At the HSE12 level, rhombohedral CdSn4SeTe4 (space group #160) (at the lattice parameters of Sn4GeSeTe4) shows a computed bandgap of 0.31 eV.
According to r²SCAN+SOC, rhombohedral In2Y2Se (space group #166) has a computed bandgap of 0.00 eV.
According to TASK, Ta2VFeCo2 (space group C2/m) has a computed bandgap of 0.00 eV.
At the HISS+SOC level, BaSrSb2O4Cl2 (space group Amm2) shows a computed bandgap of 4.51 eV.
According to DD-r²SCANH, tetragonal GaBN2 (space group #115) has a computed bandgap of 4.92 eV.
At the HISS level, orthorhombic AlRuTaTi (space group #47) shows a computed bandgap of 0.00 eV.
At the HSE06 level, trigonal Bi4SnS7 (space group #164) shows a computed bandgap of 1.12 eV.
At the LDA level, rhombohedral ordered Ga0.875Al0.125Sb (space group #160) shows a computed bandgap of 0.00 eV.
According to HSE06, tetragonal ScYSbAsO8 (space group #119) has a computed bandgap of 4.69 eV.
At the HISS+SOC level, tetragonal WHf2B2 (space group #127) (at the lattice parameters of Ta2WB2) shows a computed bandgap of 0.00 eV.
According to HSE06, Sr4Ag (space group Pm-3m) has a computed bandgap of 0.00 eV.
According to r²SCAN+rVV10, Ca2HfSnO6 (space group C2/m) (on the lattice of Sr2HfSnO6) has a computed bandgap of 4.42 eV.
According to PBEsol, tetragonal AuSr2LiO4 (space group #123) has a computed bandgap of 1.30 eV.
At the DD-RSH-CAM level, kesterite ZnCu2GeS4 shows a computed bandgap of 2.37 eV. In experiments on it, the band gap is 2.25 eV (single crystal, spectroscopic ellipsometry at room temperature).
According to HSE06, orthorhombic Pb3O4 (space group #55) (+4.5% uniaxial deformation along [010], cell otherwise fixed) has a computed bandgap of 1.86 eV. As measured, unstrained Pb3O4 (P42/mbc) has a band gap of 2.1 eV (powder, optical).
According to HSE06, monoclinic Cu3TlSeS (space group #12) has a computed bandgap of 1.04 eV.
At the HSE06+D3(BJ) level, NbTe2Br2 (space group P-1) shows a computed bandgap of 1.17 eV.
At the B3PW91 level, In4AlSb5 (space group I-4m2) shows a computed bandgap of 0.69 eV.
At the PBEsol level, rhombohedral PtV3Hf2 (space group #166) (+1.5% uniaxial deformation along [0001], cell otherwise fixed) shows a computed bandgap of 0.00 eV.
According to HSE06, rhombohedral BiLuBa2O6 (space group #148) has a computed bandgap of 3.38 eV.
According to r²SCAN+D3(BJ), orthorhombic Al3GaN3P (space group #38) has a computed bandgap of 0.00 eV.
According to DD-RSH-CAM, CdMg6S7 (space group R3m) has a computed bandgap of 4.34 eV.
At the vdW-DF-cx level, monoclinic ZnSn2O3 (space group #12) shows a computed bandgap of 0.00 eV.
At the r²SCAN level, rhombohedral NiBa3O4 (space group #167) shows a computed bandgap of 1.14 eV.